At the GGA-PBEsol level, the (010) face of TiGeO4 (Cmmm, orthorhombic) (thickness t = 6.4 Å) shows an electron affinity χ of 6.1 eV.
According to PET-OMat-S (machine-learned potential), a neutral Mg vacancy (6-fold site) in Cu2Mg3As2Te (P4/mmm, tetragonal) (supercell size: 32 atoms, reference: pure elements) has an E_form of 0.8 eV.
According to r²SCAN, ordered Sn0.5Ge0.5 (P4/nmm, tetragonal) has an electronic density of states near the Fermi level (within about 0.4 eV) of 0.460 states/eV per atom.
At the GGA-PBEsol level, magnesium metasilicate (MgSiO3) (Pnma, orthorhombic) shows a computed bandgap of 5.3 eV. Experimentally, MgSiO3 (enstatite, Pbca) has a band gap of 8.8 eV (300 K, normal-incidence specular reflectance).
At the GGA-PBE level, a neutral P-on-Al antisite (next to 4 P) in Al5GaAsP5 (Pmm2, orthorhombic) (supercell size: 24 atoms, reference: pure elements) (remark: doubtful) shows an E_form of 3.0 eV.
According to GGA-PBEsol, NaLiBa2Ca4N2 (Amm2) has a volume of 32 Å3/atom.
According to r²SCAN, Au replacing Rh in CuAl2-type RhZr2 (on 1 of 8 sublattice sites) has a substitution energy E_sub of 0.4 eV.
At the PET-OMat-S+D3(BJ) (machine-learned potential) level, CsSrICl2 (P4mm) shows a ΔEf of -2.4 eV/atom.
According to HSE06@PBE, the (010) face of bismuth(III) selenide (Bi2Se3) (Pnma, orthorhombic) (thickness t = 6.2 Å) has an electron affinity χ of 3.6 eV.
According to GGA-PBEsol, the (100) face of In3N2As (Imm2, orthorhombic) (thickness t = 3.7 Å) has a surface energy of 0.7 J m-2.
According to PET-MAD-S 1.6 (machine-learned potential), MoWC (P3m1, trigonal) has a volume of 12 Å3/atom.
At the GGA-PBE level, the (010) surface of ZrTiSi2 (Pmn21) (20.3 Å film) shows a surface energy of 2.4 J m-2.
According to DFT-LDA, titania (anatase) has a C44 of 35.10 GPa, a polycrystalline Poisson's ratio ν (Hill average) of 0.380, a polycrystalline longitudinal elastic wave velocity vl of 8.055 km/s, a speed of sound (shear waves, polycrystal) of 3.543 km/s and an elastic Debye temperature θD of 534.8 K. When TiO2 (P42/mnm) is measured, the Poisson's ratio is 0.28 (296 K, purity 99.6%, sample density 4.01 g/cm3). When TiO2 (phase not stated) is measured, the transverse speed of sound is 5.13 km/s (298 K) and the Debye temperature is 760 K (calorimetric, low-temperature limit). When TiO2 (rutile, P42/mnm) is measured, the longitudinal speed of sound is 9.21 km/s.
According to PBE+D3(BJ), Cl substituting for S (site 6 of 6) in WMo3S8 (Cm) (4.17% Cl) has a lattice parameter a of 10.91 Å, a lattice parameter b of 6.302 Å, a c-axis lattice parameter of 6.275 Å, a ⟨d⟩ from the doped site to its 3 NNs of 2.485 Å and a change in average atomic volume of 0.009 %.
At the GGA-PBE level, CdZnO2 (P4/mmm) shows a volume of 12 Å3/atom.
According to RPBE, the (11-20) face of NiPtSi (P3m1, trigonal) (thickness t = 5.8 Å) has an E_vac − EF of 4.6 eV.
At the DFT-LDA level, WTaN2 (P-6m2, hexagonal) shows a computed bandgap of 0.0 eV.
According to PBE+D3(BJ), a 2D form of ordered SnSe0.75S1.25 (Cm, monoclinic) (1 ML) (remark: doubtful) has an ionization potential of 6.3 eV.
At the GGA-PBEsol level, As replacing Ge (site 1 of 2) in ordered TiGe0.5Si1.5 (P2, monoclinic) (on 1 of 6 sublattice sites) shows a substitution energy E_sub of -0.3 eV.
According to GGA-PBE, the (11-20) face of AlGa2P2As (P3m1, trigonal) (thickness t = 9.8 Å) has a surface energy of 0.7 J m-2.
At the GGA-PBEsol level, the (010) face of thenardite (sodium sulphate) (Fddd, orthorhombic) (thickness t = 9.8 Å) shows a surface energy of 0.4 J m-2.
According to DFT-LDA, a neutral Ag-on-Au antisite in Ag3Au (Cmmm, orthorhombic) (cell size N_atoms = 32) (remark: doubtful) has an electronic density of states near the Fermi level (within about 0.4 eV) of 0.252 states/eV per atom.
According to GGA-PBEsol, Bi replacing Ni in perovskite potassium nickel trifluoride (on 1 of 6 sublattice sites) (remark: doubtful: the moment doesn't fit the electron count, so bands are partly filled on this k-mesh) has a M_tot per cell of 1.436 μ_B and a max. atomic spin moment ms of 1.459 μ_B.
According to r²SCAN, the (110) surface of zinc-blende ZnS (F-43m) (11.4 Å film) has an electron affinity χ of 3.4 eV. In experiments on it, the electron affinity is 3.8 eV ((110) face, photoemission ionisation energy minus band gap).
According to GGA-PBE, InNaF4 (R-3m, rhombohedral) has an εs of 10.
At the WC level, AuCa2N (Cmcm, orthorhombic) shows a volume of 19 Å3/atom. When it is measured, the volume is 19.89 Å³/atom (diffraction).
According to PET-OMat-S (machine-learned potential), Ta3Nb3W2 (Pmmm) has a modulus of rigidity (Hill average) of 32.26 GPa, an E_VRH of 91.89 GPa, a highest Gamma-point phonon wavenumber of the calculated cell of 214.8 cm⁻¹, an alloy formation enthalpy from the Pmmm parent compounds Ta3W5 and Ta3Nb5 of 21.90 meV/atom, a polycrystalline Poisson's ratio ν (Hill average) of 0.424 and a polycrystalline longitudinal elastic wave velocity vl of 4.188 km/s.
At the AM05 level, a neutral C self-interstitial in CSi3 (P3m1, trigonal) (36-atom supercell, Si-rich conditions) (remark: doubtful: it includes the strain energy of another functional's geometry) shows an E_form of -0.2 eV.
At the GGA-PBE level, cesium lead tribromide (CsPbBr3) (I4/mcm, tetragonal) shows a volume of 42 Å3/atom. When CsPbBr3 (Pnma) is measured, the volume is 39.66 Å³/atom (293 K, diffraction).
At the GGA-PBE level, Co2Nb (I41/amd, tetragonal) shows a volume of 13 Å3/atom. Experiment gives Co2Nb (Fd-3m) a volume of 12.95 Å³/atom (diffraction).
According to r²SCAN, the (100) face of Al5Ag (C2/m, monoclinic) (thickness t = 14.0 Å) has a surface energy of 0.9 J m-2.
According to r²SCAN, the (110) face of OsCaSrH6 (F-43m, cubic) (thickness t = 5.2 Å) has a distance between the top and bottom atomic planes of the slab of 4.660 Å and a shortest interatomic distance of 1.706 Å.